Computed values

- VTeSe, Ta substituting for V in a sheet, 8.33% Ta: LDA N(E) within ~0.4 eV of EF 0.736 states/eV per atom, spin polarization near the Fermi level -8.05 %, M_tot per cell 8.311 μ_B, largest local magnetic moment (spin contribution) 0.639 μ_B
- rhombohedral ZnHgSSe(11-20) in R3m, #160, 4.1 Å slab: LDA CBM depth below vacuum 3.70 eV
- tetragonal AlInP2 in P-4m2, #115, neutral In_{Al} center, 32-atom supercell: RPBE computed width of the largest electronic gap close to EF 1.728 eV, computed occupied-unoccupied gap 1.728 eV; vs experiment: In0.5Al0.5P (zincblende random alloy, F-43m): smallest direct gap = 2.6 eV (film, low-temperature optical absorption)
- SiSn in P3m1, (11-20) surface, 6.4 Å film, hydrogen-capped: PBE ionization energy 4.78 eV